First-principles data

With r2SCAN, we obtain for AgBiSBr2 (Cmcm) an E_g (r2SCAN, no SOC) of 0.80 eV.
Experiment gives MgF2 (P42/mnm) a band gap of 12.4 eV (reflectance). With r2SCAN, we obtain for MgF2 (Pa-3) an E_g (r2SCAN, no SOC) of 8.03 eV.
Calculations on CaPb3S4 (Cmmm) with r2SCAN yield an E_g (r2SCAN, no SOC) of 0.85 eV.
With r2SCAN, we obtain for monoclinic NaSnBrCl2 (P2_1/m, no. 11) an E_g (r2SCAN, no SOC) of 2.86 eV.
Calculations on C7H5BrO2 (P21/c) with r2SCAN yield an E_g (r2SCAN, no SOC) of 2.40 eV.
With r2SCAN, we obtain for tetragonal Tl2ZnSnS4 (I-42m, no. 121) an E_g (r2SCAN, no SOC) of 1.04 eV.
With r2SCAN, we obtain for monoclinic Th2CBr3 (C2/m, no. 12) an E_g (r2SCAN, no SOC) of 0.22 eV.
With r2SCAN, we obtain for trigonal RbInGa2Cl8 (P-3, no. 147) an E_g (r2SCAN, no SOC) of 3.91 eV.
With r2SCAN, we obtain for BaTcO4Br (C2/m) an E_g (r2SCAN, no SOC) of 1.43 eV.
Calculations on rhombohedral RbK2TlBr6 (R3, no. 146) with r2SCAN yield an E_g (r2SCAN, no SOC) of 2.25 eV.
With r2SCAN, we obtain for monoclinic CsAs3O8 (C2/c, no. 15) an E_g (r2SCAN, no SOC) of 3.35 eV.
Calculations on orthorhombic RaVN2 (Cmce, no. 64) with r2SCAN yield an E_g (r2SCAN, no SOC) of 0.17 eV.
With r2SCAN, we obtain for orthorhombic ordered LiGe0.5Si0.5S2 (Pmn2_1, no. 31) an E_g (r2SCAN, no SOC) of 2.00 eV.
Calculations on orthorhombic Cu3PSe2S2 (Pmn2_1, no. 31) with r2SCAN yield an E_g (r2SCAN, no SOC) of 0.81 eV.
Calculations on Sr8Sb4OF2 (I4/mmm) with r2SCAN yield an E_g (r2SCAN, no SOC) of 1.33 eV.
Calculations on monoclinic La3CuSe6 (P2_1/m, no. 11) with r2SCAN yield an E_g (r2SCAN, no SOC) of 1.13 eV.
Calculations on monoclinic ordered Sr1.5Ca0.5PaN3 (C2/m, no. 12) with r2SCAN yield an E_g (r2SCAN, no SOC) of 1.25 eV.
With r2SCAN, we obtain for Ga5P3Se2S (Pmm2) an E_g (r2SCAN, no SOC) of 1.76 eV.
With r2SCAN, we obtain for rhombohedral HgGeBr2 (R3m, no. 160) an E_g (r2SCAN, no SOC) of 1.83 eV.
With r2SCAN, we obtain for rhombohedral MgScAlO4 (R3m, no. 160) an E_g (r2SCAN, no SOC) of 5.07 eV.
With r2SCAN, we obtain for tetragonal Hf2ZrNi4Sb4 (I-42m, no. 121) an E_g (r2SCAN, no SOC) of 0.80 eV.
With r2SCAN, we obtain for KYSnBr6 (P-31c) an E_g (r2SCAN, no SOC) of 3.88 eV.
With r2SCAN, we obtain for PtGeAs (P21/c) an E_g (r2SCAN, no SOC) of 0.06 eV.
Calculations on CsNa2Cd2F7 (I4/mmm) with r2SCAN yield an E_g (r2SCAN, no SOC) of 4.23 eV.